crystal & space group & measured & functional & volume per atom [Å³ per atom] \\
\hline
tetragonal Be2GeO4 & I-42d & - & HSE & 8.6 \\
tetragonal SrCdO2 & I4_1/amd & - & r²SCAN & 15.0 \\
Sb4TeSe5 & R-3m & - & r2SCAN+rVV10 & 28.1 \\
tetragonal SrMg3SiN4 & P4_2/m & SrMg3SiN4 (I41/a): volume 12.40 Å³/atom (293 K, diffraction) & r2SCANh & 12.4 \\
cubic ScTiOs2 & Fm-3m & - & GGA-PBEsol & 15.1 \\
monoclinic As2O3 & P2_1 & As2O3 (P21/c): volume 16.34 Å³/atom (298 K, diffraction) & r2SCAN+D4 & 16.1 \\
tetragonal Na2AgPS4 & I-4 & - & r²SCAN & 22.2 \\
hexagonal C14H3F4 & P-6 & - & r²SCAN & 10.0 \\
K2BaHgSb2 & Pmc21 & - & PBE0 & 37.2 \\
monoclinic BaPbMg3F10 & C2/m & - & r²SCAN & 12.9 \\
orthorhombic K5NaNi4O8 & Amm2 & - & r2SCAN+U & 15.7 \\
rhombohedral YAlH6 & R-3m & - & r²SCAN & 8.4 \\
orthorhombic Mn3Te & Pmmn & - & r²SCAN & 20.9 \\
cubic Ac2Pt2O7 & Fd-3m & - & r²SCAN & 14.1 \\
SrPbTiSnS6 & P21/m & - & r²SCAN & 22.5 \\
triclinic GaP3N6 & P1 & - & r²SCAN & 11.2 \\
rhombohedral BaCaPCl & R3m & - & r²SCAN & 30.4 \\
rhombohedral Li6La4Se7 & R-3m & - & r2SCAN+rVV10 & 22.8 \\
MgCd2PI3 & Pm & - & r2SCAN+rVV10 & 35.2 \\
Ti4V3Co & Im-3m & - & r²SCAN & 15.2 \\
tetragonal CuNi3O4 & I4/mmm & - & r2SCAN+U & 9.2 \\
tetragonal TiN3 & P4/mmm & - & r²SCAN & 11.2 \\
BaSrMg3F10 & P21/c & - & r²SCAN & 12.7 \\
rhombohedral Lu2Sc2SiBiTe2 & R-3m & - & r²SCAN & 26.0 \\
monoclinic RuVO4 & P2_1/c & - & r²SCAN & 10.1 \\
orthorhombic Ag6Zn2Si & Imm2 & - & r²SCAN & 16.2 \\
tetragonal YC2 & - & volume 13.95 Å³/atom (diffraction) & r²SCAN & 13.9 \\
orthorhombic BePt2O5 & Cmcm & - & HSE & 10.7 \\
hexagonal ScPt2In2 & P6_3/mmc & - & r²SCAN & 21.4 \\
rhombohedral Sn2AsS & R-3m & - & GGA-PBEsol & 23.3 \\
trigonal Ag2InIrO4 & P-31m & - & HSE & 13.9 \\
SrGd3Ti4O12 & Pm & - & r²SCAN & 11.8 \\